Relaxed structures from a DFT study of Sn on C's site in Si2CN4 (Aea2)

They can include metastable forms and reference structures, such as a clean host or a free molecule. Learned potentials proposed many of the starting structures, and made any amorphous part.

A periodic cell (C11N48Si24Sn, charge -3, net moment 1 μB), relaxed in HSE06:
84
Lattice="10.9346 0 0 5.4673 -6.963 -7.2743 5.4673 6.963 -7.2743" pbc="T T T"
C 16.394 0.047 -14.337
Sn 11.729 -0.427 -13.908
C 13.338 -0.063 -12.148
N 13.498 1.168 -11.817
N 18.799 1.163 -11.808
N 13.952 -1.108 -11.718
C 19.091 -0.007 -11.739
N 19.321 -1.17 -11.584
Si 7.735 -4.026 -9.774
Si 11.437 2.834 -9.757
Si 13.207 -4.154 -9.694
Si 10.472 -2.817 -9.719
Si 15.933 -2.783 -9.692
Si 16.947 2.871 -9.69
Si 14.18 4.104 -9.685
Si 8.747 4.2 -9.735
C 10.909 0.023 -9.578
N 10.91 1.224 -9.622
N 10.887 -1.174 -9.486
C 16.425 0.045 -9.451
N 16.231 -1.134 -9.39
N 16.631 1.229 -9.438
N 17.179 -3.705 -8.965
N 12.949 3.116 -8.967
N 7.527 3.262 -8.953
N 10.25 3.825 -8.961
N 11.697 -3.759 -8.932
N 14.423 -3.202 -8.94
N 8.97 -3.136 -8.941
N 15.702 3.779 -8.918
Si 6.009 -4.2 -7.276
Si 11.497 -4.11 -7.263
Si 14.257 -2.86 -7.265
Si 8.765 -2.792 -7.272
N 12.868 0.922 -7.32
Si 13.015 2.617 -7.309
Si 7.736 2.856 -7.286
Si 10.409 4.183 -7.28
C 13.351 -0.164 -7.168
N 8.29 1.25 -7.154
Si 15.75 3.889 -7.178
C 8.341 0.052 -7.111
N 10.826 5.816 -7.072
N 5.395 -5.661 -6.957
N 11.029 -5.722 -7.025
N 13.787 -1.26 -6.973
N 8.408 -1.143 -7.026
N 15.79 -3.037 -6.556
N 13.024 -3.832 -6.516
N 7.562 -3.745 -6.538
N 10.301 -3.108 -6.514
N 6.213 3.02 -6.535
N 11.597 3.211 -6.527
N 14.356 3.153 -6.479
N 8.9 3.867 -6.517
N 15.504 5.283 -6.286
Si 14.469 4.321 -5.08
Si 7.682 -4.21 -4.876
Si 4.951 -2.798 -4.88
Si 13.14 -4.168 -4.834
Si 10.399 -2.754 -4.827
Si 6.099 2.78 -4.827
Si 11.561 2.923 -4.825
Si 8.764 4.267 -4.815
N 10.71 -1.101 -4.577
C 10.96 0.08 -4.596
N 11.206 1.251 -4.572
N 5.178 -1.159 -4.515
C 5.519 -0.013 -4.547
N 5.865 1.131 -4.512
N 6.188 -3.698 -4.116
N 11.646 -3.69 -4.083
N 3.452 -3.222 -4.112
N 8.9 -3.182 -4.095
N 7.607 3.172 -4.091
N 13.068 3.325 -4.149
N 4.86 3.688 -4.068
N 10.296 3.84 -4.095
N 2.938 -1.116 -2.324
C 2.797 0.082 -2.317
N 2.668 1.271 -2.28
N 8.293 -1.227 -2.167
C 8.191 -0.031 -2.178
N 8.056 1.161 -2.164

A periodic cell (C11N48Si24Sn, charge -4), relaxed in HSE06 with forces of up to 0.12 eV/Å left:
84
Lattice="10.9346 0 0 5.4673 -6.963 -7.2743 5.4673 6.963 -7.2743" pbc="T T T"
C 16.381 0.062 -14.332
Sn 20.451 0.159 -14.187
C 19.269 0.071 -12.258
N 13.827 -1.149 -11.866
C 13.686 0.044 -11.879
N 19.174 -1.133 -11.772
N 13.568 1.237 -11.818
N 18.815 1.157 -11.679
Si 7.74 -4.024 -9.781
Si 13.211 -4.263 -9.666
Si 10.471 -2.798 -9.735
Si 15.936 -2.789 -9.68
Si 11.463 2.853 -9.74
Si 16.971 2.859 -9.704
Si 8.756 4.212 -9.729
C 10.896 0.045 -9.567
N 10.934 1.245 -9.606
Si 14.187 4.227 -9.634
N 10.863 -1.15 -9.47
N 16.187 -1.126 -9.421
C 16.422 0.047 -9.445
N 16.611 1.23 -9.39
N 17.192 -3.694 -8.952
N 14.424 -3.201 -8.953
N 12.981 3.104 -8.978
N 7.549 3.254 -8.951
N 10.269 3.845 -8.958
N 11.694 -3.731 -8.941
N 8.977 -3.142 -8.941
N 15.739 3.772 -8.937
Si 6.05 -4.255 -7.276
Si 11.513 -4.099 -7.279
Si 14.266 -2.873 -7.276
Si 8.79 -2.79 -7.278
N 12.875 0.907 -7.31
Si 13.041 2.616 -7.317
Si 7.741 2.846 -7.292
Si 10.428 4.196 -7.278
C 13.385 -0.168 -7.157
Si 15.769 3.866 -7.213
C 8.35 0.049 -7.11
N 8.302 1.247 -7.139
N 5.769 -5.821 -7.001
N 11.006 -5.706 -7.04
N 13.862 -1.251 -6.966
N 8.413 -1.146 -7.035
N 10.786 5.833 -7.026
N 13.039 -3.837 -6.522
N 7.584 -3.731 -6.522
N 10.317 -3.1 -6.509
N 15.786 -3.133 -6.546
N 6.234 3.037 -6.535
N 14.384 3.126 -6.482
N 11.616 3.221 -6.534
N 8.911 3.858 -6.52
N 15.557 5.264 -6.363
Si 14.447 4.402 -5.126
Si 7.716 -4.091 -4.855
Si 4.955 -2.8 -4.88
Si 13.167 -4.226 -4.814
Si 10.43 -2.739 -4.819
Si 6.079 2.812 -4.828
Si 11.575 2.938 -4.827
Si 8.768 4.179 -4.825
N 5.263 -1.169 -4.569
N 10.783 -1.09 -4.609
C 5.514 0.003 -4.581
C 10.961 0.101 -4.608
N 5.742 1.173 -4.556
N 11.146 1.284 -4.577
N 6.198 -3.718 -4.118
N 11.66 -3.688 -4.087
N 3.452 -3.172 -4.111
N 8.926 -3.13 -4.073
N 7.6 3.166 -4.084
N 13.072 3.293 -4.147
N 4.86 3.763 -4.096
N 10.3 3.868 -4.099
C 2.786 0.083 -2.26
N 2.672 1.271 -2.276
N 2.915 -1.118 -2.214
N 7.961 1.1 -2.171
N 8.262 -1.185 -2.119
C 8.444 0.013 -1.636

A periodic cell (C11N48Si24Sn, charge +1, net moment 1 μB), relaxed in HSE06 with forces of up to 0.20 eV/Å left:
84
Lattice="10.9346 0 0 5.4673 -6.963 -7.2743 5.4673 6.963 -7.2743" pbc="T T T"
C 16.404 -0.005 -14.335
N 13.842 -1.166 -11.866
C 13.701 0.023 -11.876
C 19.121 -0.026 -11.884
N 19.009 1.169 -11.897
N 19.23 -1.222 -11.829
N 13.574 1.22 -11.836
Si 7.597 -4.193 -9.675
Si 13.108 -4.091 -9.682
Si 10.375 -2.818 -9.684
Si 15.806 -2.755 -9.72
Si 11.496 2.818 -9.677
Si 16.981 2.772 -9.697
Si 8.754 4.101 -9.67
Si 14.29 4.185 -9.662
C 16.409 0.003 -9.468
N 10.61 -1.159 -9.405
N 15.999 -1.121 -9.439
C 10.938 -0.001 -9.429
N 16.818 1.123 -9.445
N 11.264 1.158 -9.406
N 11.619 -3.74 -8.92
N 17.089 -3.602 -8.934
N 8.899 -3.357 -8.928
N 14.341 -3.192 -8.919
N 7.518 3.21 -8.906
N 12.969 3.367 -8.926
N 15.721 3.628 -8.916
N 10.247 3.736 -8.922
N 15.843 -5.29 -7.495
Si 11.469 -4.145 -7.252
Si 5.905 -3.9 -7.256
Si 8.709 -2.898 -7.27
Si 14.147 -2.735 -7.253
Si 7.711 2.723 -7.25
Si 13.167 2.892 -7.271
Si 10.399 4.135 -7.253
Si 15.995 3.969 -7.228
N 8.306 -1.273 -7.09
N 13.618 -1.141 -7.118
C 8.276 -0.072 -7.131
C 13.592 0.059 -7.136
N 8.256 1.125 -7.131
N 13.547 1.256 -7.114
N 11.136 -5.785 -7.044
N 5.892 5.423 -6.98
N 10.737 5.777 -7.045
N 7.452 -3.82 -6.503
N 12.98 -3.761 -6.502
N 10.214 -3.23 -6.497
N 15.701 -2.888 -6.467
N 6.161 2.848 -6.486
N 11.652 3.217 -6.504
N 8.887 3.751 -6.506
N 14.415 3.797 -6.504
Si 8.72 4.161 -4.852
Si 13.144 -4.163 -4.841
Si 7.66 -4.135 -4.813
Si 4.93 -2.753 -4.766
Si 10.411 -2.823 -4.84
Si 5.999 2.754 -4.786
Si 11.462 2.818 -4.847
Si 14.21 4.13 -4.83
C 10.939 -0.002 -4.66
N 10.848 -1.199 -4.616
N 11.03 1.194 -4.611
N 5.348 -1.191 -4.29
C 5.471 0.001 -4.335
N 5.596 1.19 -4.282
N 6.131 -3.808 -4.09
N 11.623 -3.804 -4.091
N 3.411 -3.184 -4.07
N 8.87 -3.096 -4.079
N 12.998 3.098 -4.084
N 7.514 3.192 -4.078
N 4.794 3.794 -4.089
N 10.243 3.797 -4.102
N 3.023 -1.152 -2.201
C 2.604 -0.049 -2.165
C 8.358 0.065 -2.173
N 7.917 1.156 -2.219
N 8.976 -1.007 -2.016
N 2.006 1.029 -2.019
Sn 10.921 -0.099 -0.83

A periodic cell (C11N48Si24Sn, charge +4), relaxed in HSE06 with forces of up to 0.29 eV/Å left:
84
Lattice="10.9346 0 0 5.4673 -6.963 -7.2743 5.4673 6.963 -7.2743" pbc="T T T"
C 16.153 0.135 -14.339
N 13.724 -1.121 -12.157
N 19.384 -1.075 -12.03
C 19.185 0.105 -11.952
N 18.995 1.285 -11.844
C 13.651 0.025 -11.691
N 13.526 1.171 -11.444
Si 7.638 -4.117 -9.801
Si 13.13 -4.119 -9.658
Si 10.364 -2.784 -9.684
Si 15.868 -2.804 -9.693
Si 11.38 2.832 -9.66
Si 16.906 2.787 -9.747
Si 8.666 4.167 -9.701
Si 14.132 4.197 -9.696
C 16.433 -0.018 -9.461
N 16.327 -1.213 -9.422
N 10.581 -1.139 -9.383
C 10.769 0.048 -9.389
N 16.535 1.177 -9.449
N 10.94 1.238 -9.345
N 17.06 -3.88 -8.979
N 7.499 3.128 -8.966
N 12.92 3.197 -8.967
N 15.666 3.755 -9.008
N 10.198 3.91 -8.963
N 11.61 -3.724 -8.94
N 8.871 -3.308 -8.93
N 14.357 -3.138 -8.949
Si 15.766 4.032 -7.368
Si 5.995 -4.255 -7.324
Si 11.497 -4.047 -7.268
Si 8.725 -2.935 -7.278
Si 14.233 -2.77 -7.277
Si 7.711 2.661 -7.33
Si 13.062 2.831 -7.293
Si 10.322 4.259 -7.298
N 10.074 6.006 -7.067
N 11.149 -5.746 -7.019
N 14.016 -1.12 -6.981
C 8.008 -0.19 -7.004
C 13.675 0.036 -7.012
N 7.925 1.018 -7.024
N 13.342 1.193 -6.994
Sn 7.702 6.162 -6.994
N 6.994 -5.618 -6.929
N 8.068 -1.397 -6.942
N 11.584 3.394 -6.55
N 14.326 3.782 -6.555
N 6.087 4.899 -6.63
N 7.587 -4.195 -6.462
N 12.986 -3.696 -6.522
N 15.731 -3.344 -6.517
N 10.225 -3.17 -6.512
N 6.238 3.334 -6.494
N 8.807 3.784 -6.546
Si 4.937 -2.814 -4.855
Si 11.43 2.921 -4.894
Si 14.193 4.241 -4.886
Si 13.124 -4.069 -4.85
Si 10.374 -2.726 -4.842
C 5.482 0.01 -4.779
N 5.599 1.209 -4.822
Si 5.958 2.839 -4.779
Si 8.691 4.107 -4.826
Si 7.647 -4.182 -4.667
N 5.37 -1.181 -4.723
C 10.888 0.099 -4.701
N 11.073 1.286 -4.713
N 10.704 -1.087 -4.641
N 6.103 -3.805 -4.069
N 11.598 -3.713 -4.113
N 8.834 -3.103 -4.111
N 3.387 -3.045 -4.103
N 7.473 3.214 -4.06
N 12.925 3.333 -4.14
N 4.732 3.798 -4.081
N 10.201 3.85 -4.105
N 2.565 1.145 -2.603
C 2.622 0.002 -2.365
C 8.197 0.03 -2.12
N 8.002 1.211 -2.15
N 8.397 -1.153 -2.022
N 2.619 -1.165 -1.896

A periodic cell (C11N48Si24Sn, charge +3, net moment 1 μB), relaxed in DD-RSH-CAM:
84
Lattice="10.9346 0 0 5.4673 -6.963 -7.2743 5.4673 6.963 -7.2743" pbc="T T T"
C 16.367 0.072 -14.332
N 13.708 -1.008 -12.401
N 19.41 -1.113 -12.095
C 19.182 0.056 -11.989
C 13.667 0.159 -11.942
N 18.965 1.224 -11.859
N 13.549 1.291 -11.719
Si 7.65 -4.05 -9.736
Si 13.12 -4.115 -9.675
Si 10.381 -2.783 -9.691
Si 15.86 -2.831 -9.664
Si 11.389 2.843 -9.688
Si 16.896 2.768 -9.733
Si 8.67 4.168 -9.668
Si 14.12 4.195 -9.668
N 10.692 -1.136 -9.535
C 10.842 0.045 -9.504
C 16.434 -0.036 -9.459
N 16.253 -1.212 -9.433
N 16.612 1.144 -9.441
N 10.989 1.229 -9.443
N 15.621 3.665 -8.973
N 17.083 -3.843 -8.934
N 11.617 -3.716 -8.931
N 8.883 -3.198 -8.917
N 14.366 -3.212 -8.925
N 7.449 3.207 -8.934
N 12.894 3.211 -8.936
N 10.179 3.847 -8.941
Si 6.085 -4.259 -7.254
Si 11.46 -4.076 -7.256
Si 14.231 -2.857 -7.255
Si 8.742 -2.8 -7.253
Si 12.991 2.721 -7.288
Si 7.712 2.761 -7.311
Si 15.67 3.846 -7.332
Si 10.379 4.227 -7.285
N 8.36 -1.164 -7.058
C 13.642 -0.062 -7.068
N 13.281 1.08 -7.089
N 6.349 -5.991 -6.993
N 11.092 -5.722 -7.038
N 14.011 -1.195 -7.012
C 8.186 0.002 -7.036
N 8.004 1.188 -6.961
N 10.638 5.864 -7.036
Sn 7.264 6.12 -7.047
N 8.794 3.893 -6.565
N 5.906 4.759 -6.564
N 7.531 -3.743 -6.464
N 12.962 -3.734 -6.499
N 15.711 -3.384 -6.497
N 10.239 -3.13 -6.492
N 11.528 3.22 -6.52
N 6.192 3.255 -6.474
N 14.254 3.624 -6.508
Si 4.91 -2.82 -4.865
Si 8.692 4.202 -4.854
Si 14.167 4.186 -4.87
Si 13.112 -4.112 -4.835
Si 7.652 -3.99 -4.783
Si 10.404 -2.726 -4.827
Si 11.4 2.886 -4.842
N 5.289 -1.172 -4.742
C 5.488 -0.001 -4.74
N 5.689 1.18 -4.715
Si 5.965 2.816 -4.749
N 10.804 -1.105 -4.593
C 10.928 0.081 -4.6
N 11.065 1.266 -4.545
N 6.13 -3.724 -4.066
N 11.595 -3.742 -4.088
N 3.375 -3.083 -4.07
N 8.87 -3.054 -4.071
N 7.464 3.317 -4.064
N 12.896 3.324 -4.091
N 4.702 3.734 -4.07
N 10.18 3.872 -4.096
N 2.621 1.197 -2.441
N 7.955 1.188 -2.279
C 8.192 0.027 -2.17
C 2.695 0.067 -2.202
N 8.438 -1.138 -2.015
N 2.686 -1.116 -1.755

A periodic cell (C11N48Si24Sn, charge +2), relaxed in DD-RSH-CAM:
84
Lattice="10.9346 0 0 5.4673 -6.963 -7.2743 5.4673 6.963 -7.2743" pbc="T T T"
C 16.38 0.058 -14.327
N 13.688 -1.029 -12.372
N 19.413 -1.122 -12.082
C 19.191 0.049 -11.985
C 13.669 0.137 -11.94
N 18.972 1.216 -11.855
N 13.547 1.278 -11.73
Si 7.655 -4.051 -9.724
Si 13.131 -4.124 -9.674
Si 10.393 -2.784 -9.685
Si 15.87 -2.837 -9.658
Si 16.917 2.77 -9.728
Si 11.394 2.851 -9.693
Si 8.673 4.204 -9.661
Si 14.127 4.178 -9.679
N 10.729 -1.137 -9.535
C 10.857 0.048 -9.512
C 16.425 -0.029 -9.458
N 10.985 1.234 -9.456
N 16.202 -1.196 -9.438
N 16.642 1.145 -9.435
N 15.628 3.657 -8.974
N 17.1 -3.812 -8.928
N 11.628 -3.722 -8.926
N 8.894 -3.183 -8.92
N 14.374 -3.227 -8.918
N 7.465 3.215 -8.936
N 12.901 3.204 -8.935
N 10.19 3.856 -8.942
Si 11.454 -4.089 -7.252
Si 8.734 -2.792 -7.252
Si 13.006 2.718 -7.287
Si 7.739 2.79 -7.308
Si 15.684 3.855 -7.333
Si 10.393 4.214 -7.275
Si 6.073 -4.319 -7.244
Si 14.237 -2.875 -7.248
N 8.377 -1.146 -7.074
C 13.637 -0.073 -7.078
C 8.186 0.017 -7.054
N 13.31 1.079 -7.101
N 5.996 -5.986 -7.017
N 11.05 -5.725 -7.043
N 13.971 -1.214 -7.019
N 7.986 1.198 -6.983
N 10.732 5.838 -7.019
Sn 7.026 6.341 -7.027
N 5.908 4.764 -6.567
N 12.961 -3.754 -6.498
N 7.531 -3.723 -6.476
N 15.713 -3.36 -6.493
N 10.244 -3.123 -6.496
N 11.55 3.202 -6.517
N 6.216 3.276 -6.47
N 14.272 3.617 -6.509
N 8.852 3.844 -6.543
Si 4.916 -2.82 -4.868
Si 8.702 4.213 -4.863
Si 14.18 4.176 -4.868
Si 13.127 -4.115 -4.832
Si 7.657 -4.016 -4.81
Si 10.405 -2.739 -4.827
Si 11.409 2.883 -4.836
N 5.272 -1.16 -4.716
C 5.485 0.007 -4.737
N 5.697 1.187 -4.737
Si 5.986 2.824 -4.75
N 10.794 -1.115 -4.575
C 10.929 0.071 -4.593
N 11.075 1.255 -4.555
N 6.143 -3.717 -4.067
N 11.607 -3.746 -4.089
N 3.385 -3.086 -4.063
N 8.876 -3.08 -4.076
N 7.481 3.311 -4.058
N 12.912 3.313 -4.091
N 4.718 3.734 -4.065
N 10.19 3.868 -4.091
N 2.635 1.211 -2.411
N 7.947 1.175 -2.274
C 8.195 0.015 -2.177
C 2.704 0.067 -2.206
N 8.439 -1.153 -2.043
N 2.681 -1.114 -1.792

A periodic cell (C11N48Si24Sn, charge -1, net moment 1 μB), relaxed in DD-RSH-CAM with forces of up to 0.14 eV/Å left:
84
Lattice="10.9346 0 0 5.4673 -6.963 -7.2743 5.4673 6.963 -7.2743" pbc="T T T"
C 16.402 0 -14.344
N 19.311 -1.218 -11.937
N 13.879 -1.135 -11.858
C 13.669 0.039 -11.926
C 19.135 -0.04 -11.924
N 18.925 1.134 -11.858
N 13.493 1.216 -11.941
Si 13.149 -4.157 -9.685
Si 7.676 -4.096 -9.668
Si 10.43 -2.827 -9.71
Si 15.861 -2.802 -9.68
Si 11.44 2.826 -9.71
Si 16.943 2.804 -9.679
Si 14.194 4.098 -9.668
Si 8.722 4.158 -9.685
C 10.935 0 -9.553
N 10.771 -1.181 -9.53
N 16.083 -1.145 -9.47
C 16.402 0.001 -9.488
N 16.72 1.147 -9.465
N 11.098 1.18 -9.528
N 11.654 -3.76 -8.921
N 17.135 -3.654 -8.916
N 8.938 -3.187 -8.928
N 14.385 -3.249 -8.912
N 12.932 3.189 -8.929
N 7.485 3.252 -8.913
N 15.67 3.656 -8.915
N 10.216 3.759 -8.922
Si 11.492 -4.149 -7.255
Si 8.792 -2.776 -7.265
Si 14.18 -2.805 -7.259
Si 7.688 2.805 -7.259
Si 13.078 2.776 -7.266
Si 10.378 4.149 -7.256
Si 5.978 -3.968 -7.208
N 8.289 1.235 -7.153
Si 15.891 3.968 -7.206
N 11.122 -5.787 -7.05
N 13.577 -1.237 -7.146
N 8.553 -1.125 -7.076
C 13.464 -0.054 -7.132
C 8.405 0.053 -7.132
N 13.316 1.124 -7.082
N 10.747 5.787 -7.053
N 5.509 -5.445 -6.719
N 5.419 5.446 -6.715
N 13.004 -3.817 -6.493
N 7.524 -3.595 -6.486
N 10.276 -3.2 -6.489
N 15.714 -2.887 -6.506
N 6.155 2.888 -6.506
N 11.593 3.199 -6.491
N 14.345 3.593 -6.486
N 8.866 3.816 -6.494
Si 7.653 -4.106 -4.863
Si 14.217 4.105 -4.864
Si 13.148 -4.192 -4.825
Si 4.914 -2.758 -4.812
Si 10.413 -2.825 -4.818
Si 6.021 2.759 -4.812
Si 11.456 2.826 -4.819
Si 8.721 4.19 -4.826
N 10.753 -1.178 -4.589
C 10.935 0.001 -4.61
N 11.117 1.179 -4.586
N 5.218 -1.16 -4.383
C 5.468 0.001 -4.42
N 5.719 1.161 -4.377
N 11.641 -3.774 -4.072
N 6.16 -3.713 -4.086
N 3.42 -3.218 -4.072
N 8.907 -3.206 -4.067
N 7.515 3.218 -4.071
N 12.962 3.206 -4.067
N 4.774 3.713 -4.086
N 10.228 3.775 -4.073
N 8.39 -1.206 -2.179
N 2.944 -1.145 -2.224
C 2.76 0.034 -2.234
C 8.176 -0.032 -2.233
N 7.993 1.146 -2.226
N 2.544 1.207 -2.181
Sn 10.938 -0.001 -0.594

A periodic cell (C11N48Si24Sn, charge -2), relaxed in DD-RSH-CAM with forces of up to 0.13 eV/Å left:
84
Lattice="10.9346 0 0 5.4673 -6.963 -7.2743 5.4673 6.963 -7.2743" pbc="T T T"
C 16.428 -0.014 -14.362
Sn 11.066 -0.024 -12.94
N 19.157 -1.234 -11.863
C 19.034 -0.048 -11.901
N 18.908 1.14 -11.905
N 14.047 -1.16 -11.833
C 13.84 0.024 -11.747
N 13.643 1.188 -11.623
Si 14.166 4.062 -9.78
Si 13.148 -4.191 -9.721
Si 7.708 -4.127 -9.659
Si 15.886 -2.869 -9.679
Si 10.446 -2.805 -9.73
Si 11.442 2.824 -9.717
Si 16.899 2.799 -9.691
Si 8.706 4.156 -9.696
N 10.917 -1.199 -9.514
N 16.206 -1.217 -9.462
C 10.986 -0.006 -9.516
C 16.432 -0.044 -9.488
N 16.672 1.122 -9.474
N 11.064 1.182 -9.448
N 11.642 -3.799 -8.96
N 8.933 -3.115 -8.959
N 15.636 3.678 -8.967
N 17.131 -3.771 -8.903
N 14.372 -3.247 -8.944
N 7.469 3.234 -8.942
N 12.928 3.191 -8.938
N 10.204 3.752 -8.93
Si 11.477 -4.156 -7.286
Si 14.192 -2.832 -7.285
Si 8.864 -2.576 -7.307
N 8.958 -0.879 -7.308
Si 13.127 2.813 -7.281
Si 7.63 2.903 -7.263
Si 10.402 4.134 -7.268
Si 15.85 4.28 -7.318
N 16.209 5.859 -7.263
Si 6.187 -3.895 -7.171
C 8.463 0.194 -7.171
N 11.112 -5.795 -7.052
N 13.742 -1.207 -7.122
C 13.601 -0.023 -7.118
N 13.45 1.158 -7.076
N 10.816 5.766 -7.082
N 7.995 1.275 -7.004
N 12.987 -3.807 -6.522
N 10.289 -3.185 -6.537
N 7.533 -3.088 -6.462
N 15.686 -3.118 -6.519
N 6.128 3.217 -6.532
N 11.611 3.164 -6.503
N 14.341 3.734 -6.515
N 8.891 3.821 -6.505
N 6.566 -5.269 -6.314
Si 7.509 -4.271 -5.083
Si 5.993 2.841 -4.883
Si 14.17 4.114 -4.863
Si 13.116 -4.169 -4.846
Si 10.347 -2.891 -4.839
Si 4.907 -2.792 -4.835
Si 11.475 2.753 -4.834
Si 8.762 4.162 -4.823
N 10.724 -1.237 -4.599
N 5.161 -1.129 -4.595
C 10.934 -0.068 -4.634
C 5.422 0.032 -4.628
N 11.149 1.109 -4.636
N 5.669 1.199 -4.612
N 11.612 -3.813 -4.096
N 6.136 -3.707 -4.073
N 8.854 -3.296 -4.15
N 3.392 -3.205 -4.09
N 12.974 3.149 -4.072
N 7.498 3.228 -4.101
N 10.247 3.684 -4.067
N 4.757 3.768 -4.11
N 8.327 -1.233 -2.325
C 8.187 -0.056 -2.303
N 8.024 1.134 -2.259
N 2.938 -1.157 -2.21
C 2.778 0.024 -2.2
N 2.655 1.21 -2.172

A periodic cell (C11N48Si24Sn, charge +1, net moment 1 μB), relaxed in DD-RSH-CAM with forces of up to 0.21 eV/Å left:
84
Lattice="10.9346 0 0 5.4673 -6.963 -7.2743 5.4673 6.963 -7.2743" pbc="T T T"
C 16.402 0 -14.336
N 13.838 -1.163 -11.881
N 19.308 -1.192 -11.893
C 13.67 0.017 -11.903
C 19.139 -0.01 -11.91
N 13.504 1.199 -11.885
N 18.971 1.169 -11.893
Si 7.638 -4.139 -9.659
Si 13.118 -4.098 -9.664
Si 10.4 -2.811 -9.676
Si 15.829 -2.773 -9.694
Si 11.469 2.821 -9.672
Si 16.977 2.776 -9.688
Si 8.746 4.117 -9.66
Si 14.241 4.146 -9.651
N 16.052 -1.133 -9.464
C 10.942 0.004 -9.46
C 16.404 0.001 -9.483
N 16.755 1.136 -9.457
N 10.673 -1.159 -9.443
N 11.21 1.167 -9.435
N 11.631 -3.738 -8.901
N 17.102 -3.634 -8.923
N 8.917 -3.276 -8.911
N 14.364 -3.215 -8.898
N 7.502 3.225 -8.891
N 12.953 3.299 -8.906
N 15.708 3.641 -8.912
N 10.234 3.743 -8.901
N 16.052 -5.441 -7.335
Si 8.733 -2.856 -7.25
Si 13.127 2.85 -7.25
Si 11.472 -4.145 -7.238
Si 5.932 -3.936 -7.248
Si 14.167 -2.762 -7.238
Si 7.703 2.751 -7.238
Si 15.93 3.907 -7.226
Si 10.391 4.146 -7.238
N 5.767 5.444 -7.167
N 8.384 -1.225 -7.061
N 13.692 -1.153 -7.098
C 8.283 -0.039 -7.106
C 13.594 0.033 -7.109
N 8.197 1.148 -7.111
N 13.481 1.219 -7.081
N 11.146 -5.79 -7.049
N 10.724 5.79 -7.046
N 7.468 -3.755 -6.489
N 12.977 -3.756 -6.48
N 10.226 -3.23 -6.477
N 15.7 -2.962 -6.457
N 6.165 2.918 -6.462
N 11.635 3.226 -6.478
N 14.392 3.738 -6.483
N 8.887 3.756 -6.48
Si 13.148 -4.155 -4.821
Si 7.657 -4.131 -4.819
Si 4.93 -2.764 -4.769
Si 10.408 -2.824 -4.823
Si 6.004 2.755 -4.769
Si 11.46 2.826 -4.822
Si 14.21 4.134 -4.818
Si 8.718 4.162 -4.825
N 10.786 -1.183 -4.605
C 10.937 0.001 -4.647
N 11.086 1.184 -4.598
N 5.299 -1.179 -4.363
C 5.467 -0.002 -4.394
N 5.635 1.174 -4.342
N 6.147 -3.776 -4.071
N 11.636 -3.773 -4.068
N 8.887 -3.154 -4.055
N 7.505 3.207 -4.054
N 12.979 3.167 -4.06
N 4.788 3.776 -4.075
N 10.229 3.776 -4.074
N 3.426 -3.203 -4.05
N 3.001 -1.153 -2.207
C 2.696 -0.012 -2.189
C 8.259 0.032 -2.183
N 7.932 1.159 -2.216
N 2.233 1.108 -2.079
N 8.771 -1.075 -2.045
Sn 10.898 -0.063 -1.128

A periodic cell (C11N48Si24Sn, charge +4), relaxed in DD-RSH-CAM with forces of up to 0.15 eV/Å left:
84
Lattice="10.9346 0 0 5.4673 -6.963 -7.2743 5.4673 6.963 -7.2743" pbc="T T T"
C 16.141 0.121 -14.355
N 13.721 -1.114 -12.184
N 19.382 -1.082 -12.021
C 19.173 0.09 -11.962
N 18.97 1.263 -11.878
C 13.636 0.034 -11.729
N 13.501 1.17 -11.496
Si 7.641 -4.1 -9.777
Si 13.128 -4.128 -9.653
Si 10.376 -2.78 -9.679
Si 15.854 -2.801 -9.69
Si 11.391 2.837 -9.661
Si 16.902 2.787 -9.737
Si 8.665 4.159 -9.689
Si 14.136 4.194 -9.687
N 16.235 -1.189 -9.47
C 16.407 -0.01 -9.489
N 16.57 1.169 -9.469
N 10.608 -1.133 -9.415
C 10.798 0.046 -9.43
N 10.977 1.227 -9.405
N 17.075 -3.821 -8.96
N 15.654 3.727 -8.983
N 11.619 -3.717 -8.927
N 8.883 -3.291 -8.925
N 14.363 -3.173 -8.928
N 7.482 3.15 -8.946
N 12.911 3.222 -8.946
N 10.187 3.877 -8.943
Si 6.009 -4.21 -7.308
Si 11.49 -4.061 -7.265
Si 8.744 -2.916 -7.274
Si 14.216 -2.778 -7.266
Si 7.709 2.67 -7.32
Si 13.064 2.824 -7.286
Si 15.769 4.01 -7.348
Si 10.325 4.241 -7.285
N 11.119 -5.764 -7.053
N 10.069 5.992 -7.07
N 8.13 -1.361 -6.96
N 13.976 -1.127 -7.015
C 8.046 -0.165 -7.019
C 13.664 0.028 -7.042
N 7.94 1.033 -7.037
N 13.358 1.186 -7.029
Sn 7.726 6.128 -7.002
N 6.985 -5.583 -6.93
N 6.094 4.879 -6.647
N 7.585 -4.14 -6.456
N 12.975 -3.71 -6.51
N 15.721 -3.325 -6.504
N 10.232 -3.185 -6.499
N 6.243 3.328 -6.478
N 11.587 3.379 -6.534
N 8.804 3.796 -6.533
N 14.331 3.76 -6.537
Si 11.432 2.9 -4.881
Si 14.189 4.234 -4.874
Si 13.12 -4.082 -4.841
Si 4.927 -2.803 -4.844
Si 10.383 -2.735 -4.835
C 5.472 0.017 -4.766
N 5.635 1.204 -4.805
Si 5.96 2.838 -4.764
Si 8.694 4.109 -4.812
Si 7.651 -4.163 -4.674
N 5.311 -1.161 -4.712
N 10.698 -1.092 -4.661
C 10.896 0.085 -4.704
N 11.097 1.262 -4.704
N 6.12 -3.762 -4.061
N 11.61 -3.702 -4.092
N 3.392 -3.08 -4.082
N 8.856 -3.125 -4.091
N 12.924 3.324 -4.123
N 4.728 3.792 -4.072
N 10.196 3.822 -4.095
N 7.467 3.234 -4.047
N 2.533 1.15 -2.553
C 2.615 0.015 -2.332
C 8.194 0.028 -2.156
N 7.978 1.198 -2.176
N 8.415 -1.145 -2.077
N 2.636 -1.155 -1.879
